Task: estimate the r²SCAN result for In4N3As (space group P3m1).
Answer: lattice constant a 3.689 Å, lattice constant c 12.39 Å, density 6.554 g/cm³ and mean distance to the nearest neighbour 2.222 Å

Task: estimate the r2SCAN+D3(BJ) result for IrTeCl (space group P3m1).
Answer: lattice constant a 3.740 Å, lattice constant c 5.887 Å, density 8.271 g/cm³ and mean distance to the nearest neighbour 2.569 Å

Q: What does r²SCAN give for cubic rhenium trioxide (space group Pm-3m) (+1.5% uniaxial strain along [111])?
A: The lattice constant a is 3.752 Å, the density is 7.366 g/cm³, the mean distance to the nearest neighbour is 1.876 Å, the shortest distance from Re to its first shell of neighbours is 1.876 Å, the longest distance from Re to its first shell of neighbours is 1.876 Å and the mean transverse strain is -0.554 %.
In the lab, unstrained ReO3 (Pm-3m) shows a density of 7.43 g/cm³. In the lab, unstrained ReO3 (simple cubic, Pm-3m) shows a = 3.734 Å.

Task: estimate the r²SCAN result for CoB (space group Pnma) (-1.6% biaxial strain in the (001) plane).
Answer: lattice constant a 5.032 Å, lattice constant b 2.996 Å, lattice constant c 3.935 Å, density 7.809 g/cm³, mean distance to the nearest neighbour 1.939 Å and shortest distance from B to its first shell of neighbours 1.822 Å
Experimentally, CoB (Pnma) has a = 5.25, b = 3.042, c = 3.956 Å (powder X-ray diffraction, on the paper's own axes). Experimentally, unstrained CoB (orthorhombic, Pnma) has a density of 7.25 g/cm³.

Q: What does HSE give for GaNaTe2 (space group I4/mcm)?
A: The lattice constant a is 8.230 Å, the lattice constant c is 6.846 Å, the density is 4.984 g/cm³ and the mean distance to the nearest neighbour is 2.842 Å.
Experimentally, it has a = 8.22 Å.

Task: estimate the r²SCAN result for ordered In0.75Al0.25Sb (space group R3m).
Answer: lattice constant a 4.567 Å, lattice constant c 44.79 Å, density 5.287 g/cm³ and mean distance to the nearest neighbour 2.771 Å

Q: What does r²SCAN give for Ti6O (space group P-31m) (-1% biaxial strain in the (11-20) plane)?
A: The lattice constant a is 5.077 Å, the lattice constant c is 4.679 Å, the density is 4.777 g/cm³, the mean distance to the nearest neighbour is 2.079 Å, the shortest distance from Ti to its first shell of neighbours is 2.074 Å and the longest distance from Ti to its first shell of neighbours is 2.093 Å.
Experiment gives unstrained Ti6O (P-31m) a = 5.13, c = 4.74 Å (diffraction).

Q: What does GGA-PBEsol give for La2SbO2 (space group I4/mmm)?
A: The lattice constant a is 4.006 Å, the lattice constant c is 13.86 Å, the density is 6.443 g/cm³ and the mean distance to the nearest neighbour is 2.600 Å.
In experiments on it, a = 4.067, c = 13.705 Å (anti-ThCr2Si2 type tetragonal, powder).

Q: What does HSE give for barium zincate (space group Cmcm) (-0.5% biaxial strain in the (001) plane)?
A: The lattice constant a is 3.459 Å, the lattice constant b is 11.92 Å, the lattice constant c is 5.998 Å, the density is 6.302 g/cm³, the mean distance to the nearest neighbour is 2.176 Å and the shortest distance from Ba to its first shell of neighbours is 2.739 Å.

Q: What does r²SCAN give for Mg2PN3 (space group Cmc21)?
A: The lattice constant a is 9.723 Å, the lattice constant b is 5.653 Å, the lattice constant c is 4.707 Å, the density is 3.122 g/cm³ and the mean distance to the nearest neighbour is 1.780 Å.
In experiments on it, a = 9.705 Å (powder X-ray diffraction, on the paper's own axes).

Q: What does r²SCAN give for InCsBr2 (space group R-3m)?
A: The lattice constant a is 4.955 Å, the lattice constant c is 23.92 Å, the density is 3.991 g/cm³, the mean distance to the nearest neighbour is 3.432 Å, the shortest distance from In to its first shell of neighbours is 3.373 Å and the longest distance from In to its first shell of neighbours is 3.373 Å.

Task: estimate the r²SCAN result for RaRbF6 (space group Pm-3).
Answer: lattice constant a 5.194 Å, density 5.042 g/cm³, mean distance to the nearest neighbour 2.261 Å, shortest distance from Ra to its first shell of neighbours 2.791 Å and longest distance from Ra to its first shell of neighbours 2.791 Å

Task: estimate the r²SCAN result for ZnNaSeH (space group R-3m).
Answer: lattice constant a 3.957 Å, lattice constant c 32.31 Å, density 3.829 g/cm³, mean distance to the nearest neighbour 2.105 Å, shortest distance from Se to its first shell of neighbours 2.482 Å and longest distance from Se to its first shell of neighbours 2.482 Å

Q: What does r²SCAN give for Pd3Pt6ScY2 (space group C2/m) (+1.5% biaxial strain in the (010) plane)?
A: The lattice constant a is 10.15 Å, the lattice constant b is 5.643 Å, the lattice constant c is 7.129 Å, the density is 13.93 g/cm³, the mean distance to the nearest neighbour is 2.809 Å and the shortest distance from Y to its first shell of neighbours is 2.823 Å.

Q: What does r²SCAN give for ZnPt3V2 (space group P4/mmm) (+1.5% uniaxial strain along [001])?
A: The lattice constant a is 2.717 Å, the lattice constant c is 11.51 Å, the density is 14.71 g/cm³, the mean distance to the nearest neighbour is 2.687 Å, the shortest distance from Pt to its first shell of neighbours is 2.672 Å and the longest distance from Pt to its first shell of neighbours is 2.738 Å.

Task: estimate the r²SCAN result for Rb2TeS2 (space group Cmc2_1) (+2% biaxial strain in the (001) plane).
Answer: lattice constant a 7.875 Å, lattice constant b 11.02 Å, lattice constant c 7.828 Å, density 3.548 g/cm³, mean distance to the nearest neighbour 2.836 Å and shortest distance from Rb to its first shell of neighbours 3.441 Å